Al₃GaN₄ (P4̄m2, no. 115), -1% biaxial strain in the (100) plane; DFT-PBEsol (remark: without LO-TO splitting); highest optical phonon frequency at Γ 822 cm-1
Cu2GeSTe2 (Imm2); DFT-PBEsol; bulk modulus B 64 GPa
VNi6Bi (P4/mmm); DFT (r2SCAN); unit-cell parameter a 3.659 angstrom; c 7.327 angstrom; crystallographic density Dx 10.36 g/cm^3; nearest-neighbor distance averaged over all atoms 2.485 angstrom; minimum first-shell distance around Bi 2.587 angstrom; first-shell Bi bond distance (max.) 2.734 angstrom
Mn₂Fr₂BrCl₅ (Amm2, no. 38), +0.8% uniaxial strain along [100]; RS-DDH (remark: not the ground state); calculated Eg 5.71 eV
TiRuNiAl (F-43m), on the lattice of HfRuNiAl; hybrid DFT (HSE06) (remark: doubtful; without LO-TO splitting); highest optical phonon frequency at Γ 274 cm-1
ZnCuCdAu (F4̄3m, no. 216); DFT-PBEsol; bulk modulus B 127 GPa
PbInSb (P6₃mc, no. 186); DFT-PBEsol; G_VRH 17.61 GPa; isotropic Young's modulus in the Voigt–Reuss–Hill (VRH) scheme 45.46 GPa; second-order elastic constant C11 54.29 GPa; second-order elastic constant C12 29.00 GPa; second-order elastic constant C13 27.66 GPa; second-order elastic constant C33 49.42 GPa
AuGeAs₂ (C2/m, no. 12); TM; DOS within ~0.2 eV of EF 0.334 states/eV per atom; mean Fermi speed 9.108 10⁵ m/s
AlNbO₄ (aluminium niobate) (Cmmm, no. 65); DFT-PBEsol; calculated smallest direct gap 1.447 eV
GeO₂ (germanium oxide) (Pa3̄, no. 205); PET-OMAD-S (machine-learned potential) (remark: without LO-TO splitting); highest optical phonon frequency at Γ 685 cm-1 [expt.: GeO2 (rutile-type, P42/mnm): highest zone-centre phonon 873 cm⁻¹ (300 K, micro-Raman spectroscopy)]
cubic antiperovskite Sr₃GeO (Pm3̄m, no. 221); DFT-PBEsol; maximum zone-centre vibrational frequency of the computational cell 356.1 cm-1
Li2YO6I (R-3); HSE12+SOC; calculated Eg 5.51 eV